Simulation summary

Pb₃Zn₂Sn₃S₈ [No. 8] | hybrid DFT (HSE06) | theoretical energy gap 1.17 eV
RhCoP [No. 129], neutral Co-site vacancy (VCo), 24-atom host supercell | DFT (r2SCAN) | average DOS within approximately ±0.4 eV of the Fermi level 0.768 states/eV per atom
Nb₂C, film, in (010) orientation,, approx. thickness 8 Å, Ti instead of the outermost Nb | DFT (r2SCAN) | theoretical energy gap 0.00 eV
Ni2AgIn [P-6m2], Hg substituting for Ag (site 2 of 3), 1 in 9 | OFR2 (remark: doubtful: it includes the strain energy of another functional's geometry) | substitutional energy -0.45 eV
Pb₂SnSTe₂ [No. 164], (112̄0) surface plane, film thickness 8.8 Å | hybrid DFT (HSE06) | electron affinity χ 3.49 eV
GaAl₄P₂Sb₃ [No. 8] | DFT (r2SCAN) | lattice parameter along the a axis 7.202 Å | unit-cell parameter b 20.79 Å | lattice parameter c 4.155 Å
Sc₂BiSbTe₆ [No. 6], atomically thin sheet, layer number N = 1 | TM (remark: doubtful) | electron affinity χ 3.44 eV
YMoN₃ [No. 15], Ta at the Mo position (TaMo), 1-in-8 replacement | WC | theoretical largest E_g near the Fermi energy 1.869 eV | theoretical HOMO-LUMO gap 0.022 eV
Sc₂Au₄ZnGa [No. 166], (112̄0) surface plane, film thickness 11.5 Å | r2SCAN+SOC | work function Φ 4.31 eV
Hg₅ZnSeTe₅ [No. 1], Br at the Te position (BrTe) (site 2 of 5), 1-in-15 replacement | hybrid DFT (HSE06) | theoretical HOMO-LUMO gap 0.000 eV
CaCu₂Zn₂ [No. 139], neutral Zn-site vacancy (VZn), pure-element reservoirs, 25-atom supercell | DFT (LDA) (remark: doubtful: it includes the strain energy of another functional's geometry) | defect formation enthalpy ΔH_f 1.30 eV
Ta₅W₄Al [No. 123] | DFT (PBEsol) (remark: without LO-TO splitting) | highest phonon wavenumber at q = 0 (without LO–TO splitting) 322 cm-1
WMoAl₂ [No. 99], (110) surface plane, film thickness 6.8 Å | hybrid DFT (HSE06) (remark: doubtful: it includes the strain energy of another functional's geometry) | surface energy per unit area 2.11 J/m2
Co8Au [I4/mmm], (001) surface, 3.5 Å film | DFT (PBEsol) | mean nearest-neighbor separation 2.350 Å | z_max − z_min of the slab's atomic positions 2.537 Å | shortest nearest-neighbor distance 2.317 Å
In2Sb4Se4Te5 [Cm] | optB86b-vdW (remark: doubtful: the gap is so narrow that the bands may be crossed or inverted) | theoretical energy gap 0.08 eV
HgZn₄S₃Se₂ [No. 44] | DFT (PBEsol) | bulk modulus B 69 GPa
Pt₁₂AgZn₃ [No. 123], neutral Zn-on-Pt antisite defect (ZnPt) (site 2 of 5), pure-element reservoirs, 32-atom supercell | DFT (PBEsol) | defect formation enthalpy ΔH_f -0.59 eV
Pd15SeTe16 [P-3m1] | AM05 | average DOS within approximately ±0.4 eV of the Fermi level 0.539 states/eV per atom
AgS₂ [No. 13], neutral Ag-site vacancy (VAg) (site 1 of 2), 24-atom host supercell | DFT (r2SCAN) | average outward displacement of the defect's nearest neighbors -0.104 Å | largest host-atom relaxation distance 0.315 Å
Mg₂PdAl [No. 194], (0001) surface plane, film thickness 8.6 Å | hybrid DFT (HSE06) | average DOS within approximately ±0.2 eV of the Fermi level 0.274 states/eV per atom
YLuN₂ [No. 164] | PET-OMAD-S (machine-learned potential) | C44 131.1 GPa | ν_VRH 0.221
Bi₂Pd [No. 225] | hybrid DFT (HSE06) | theoretical energy gap 0.00 eV; vs experiment: Bi2Pd (C2/m): band gap 0 eV (a metal, no gap)
Sc₈N₅ [No. 166] | DFT (PBEsol) | average DOS within approximately ±0.4 eV of the Fermi level 0.447 states/eV per atom
Sn₂SSe [No. 26], atomically thin sheet, layer number N = 1 | HSE06@PBE | theoretical E_g^dir 2.036 eV